1. monoclinic Mn3ZnS2Te2 (Pm): r2SCAN magnetic moment 0.00 μB/atom
2. FeB (Cmcm), -1.2% biaxial strain in the (001) plane: r2SCAN+rVV10 magnetic moment 0.93 μB/atom [expt.: FeB (Pnma): net moment = 0.55 μB/atom (from magnetic isotherms, on a polycrystal)]
3. cubic NbCoNiAl (F-43m), at 4.5 GPa: HSE06 magnetic moment 0.62 μB/atom
4. tetragonal Fe2Co (I4/mmm), at 12 GPa: PBEsol magnetic moment 2.25 μB/atom